Calculated properties

In experiments on NbAs (I41md), the volume is 17.39 Å³/atom (diffraction).
Task: estimate the MS2 result for NbAs [I4_1md, no. 109].
Answer: mean atomic volume 17.4 Å^3/atom

Task: estimate the r²SCAN result for L11 PtCu [R-3m, no. 166] (P = 5 GPa).
Answer: ⟨v_F⟩ 8.165 10⁵ m/s, direction-averaged ω_p 7.301 eV, basal-plane Drude plasma energy ħω_p 8.174 eV, ⟨ρλ⟩ (orientational average) 8.055 10⁻¹⁶ Ω m², basal-plane ρλ 6.527 10⁻¹⁶ Ω m² and ρλ along the c-axis 15.14 10⁻¹⁶ Ω m²

Task: estimate the GGA-PBEsol result for ScAlN2 [R3m, no. 160] (uniaxial strain ε = -0.5% along [1-100]).
Answer: mean transverse strain ε_trans 0.145 %

Q: What does rSCAN give for KTaO3 [Pm-3m, no. 221] ((001) plane strained biaxially by -3.6%) (remark: doubtful)?
A: The harmonic mean of the directional hole effective masses is 1.451 m_0.

Experimentally, CaTe (B1, Fm-3m) at ambient pressure has a density of 4.33 g/cm³. Experimentally, CaTe (cubic, Fm-3m) at ambient pressure has a = 6.358 Å.
Task: estimate the GGA-PBEsol result for NaCl-type CaTe (P = 6 GPa).
Answer: lattice parameter along the a axis 6.058 angstrom, crystallographic density D_x 5.009 g/cc, average nearest-neighbor distance 3.029 angstrom, shortest bond length from Ca to its first coordination sphere 3.029 angstrom, d_max from Ca to its first coordination shell 3.029 angstrom and relative volume change -10.97 %

Task: estimate the r²SCAN result for Ti2AlB6 [R-3m, no. 166].
Answer: mean atomic volume 8.5 Å^3/atom

Task: estimate the GGA-PBEsol result for TaNb2CN2 [P3m1].
Answer: electrical resistivity at 300 K 19.0 μΩ cm

Q: What does GGA-PBEsol give for AgPt [P4/mmm, no. 123]?
A: The calculated bandgap is 0.00 eV.